BaFe2HfO6 [P4/mmm, #123] / DFT-PBEsol / magnetic moment: 0.5 μB/atom
Pt2SSe3 [P-3m1, #164], P-3m1 order with 12% unlike pairs / DFT-PBE / density of states within about 0.4 eV of the Fermi level: 0.228 states/eV per atom
MgBeO2 [P3m1, #156], +1.5% uniaxial strain along [1-100] / DFT-PBEsol / energy relative to the unstrained cell: 0.765 meV/atom / uniaxial stress, positive in tension: 1.769 GPa
Cu2GaAlO4 [P-3m1], -3% biaxial strain in the (0001) plane, other dimensions held / DFT-PBEsol / calculated band gap: 1.5 eV [experiment: unstrained CuAl0.5Ga0.5O2 (alloy, R-3m): band gap 2.84 eV (optical absorption)]
SnTe [Pnma, #62] / MACE-MPA-0 (machine-learned potential) (remark: doubtful: it includes the strain energy of another functional's geometry) / formation energy: -0.3 eV/atom [experiment: SnTe (Fm-3m): formation enthalpy -60.7 kJ/mol, or -0.315 eV/atom (298 K)]
MgF2 [Imma, #74], started as Imma / PBE0 / calculated smallest direct gap: 9.338 eV [experiment: MgF2 (P42/mnm): band gap 12.4 eV (reflectance)]
Cd7ZnS8 [P3m1, #156], +1.6% biaxial strain in the (11-20) plane / DFT (LDA) / hole mass (harmonic mean over directions): 0.291 m_e / energy relative to the unstrained cell: 3.502 meV/atom / mean in-plane stress, positive in tension: 1.496 GPa
rocksalt ZrN / DFT-r2SCAN / density of states within about 0.2 eV of the Fermi level: 0.325 states/eV per atom / mean Fermi velocity: 10.46 10⁵ m/s
Ga2AlP3 [I-4m2, #119], on the lattice of Ga2AlAs3 / DFT-PBE / elastic constant C33: 86.45 GPa / elastic constant C44: 50.07 GPa / Poisson's ratio (Hill average): 0.119 / longitudinal speed of sound in a polycrystal: 5.712 km/s / transverse speed of sound in a polycrystal: 3.758 km/s / elastic Debye temperature: 426.5 K
InMnO3 [P6_3/mmc, #194], spins alternating (0001) planes / DFT-PBEsol / calculated band gap: 0.0 eV
Ge3Si3N8 [R3, #146] / vdW-DF2 (remark: doubtful) / hole mass (harmonic mean over directions): 1.624 m_e
tausonite (SrTiO3), started as Pm-3m / DFT-PBE / energy relative to the P4mm structure: 1.35 meV/atom
RuCoNiSi6 [P3m1, #156], +2% biaxial strain in the (0001) plane / DFT-PBE / density of states within about 0.2 eV of the Fermi level: 0.366 states/eV per atom
V2TaNbO8 [C222] / DFT-PBE / density of states within about 0.4 eV of the Fermi level: 0.487 states/eV per atom / spin polarisation near the Fermi level: 89.32 % / largest spin moment on one atom: 1.767 μB
InGaAl2N4 [Pm] / DFT-PBEsol / calculated band gap: 1.6 eV
CSi3 [R3m, #160], -1.2% biaxial strain in the (0001) plane / DFT-PBE / density of states within about 0.2 eV of the Fermi level: 0.205 states/eV per atom / mean Fermi velocity: 7.214 10⁵ m/s / mean in-plane stress, positive in tension: -0.875 GPa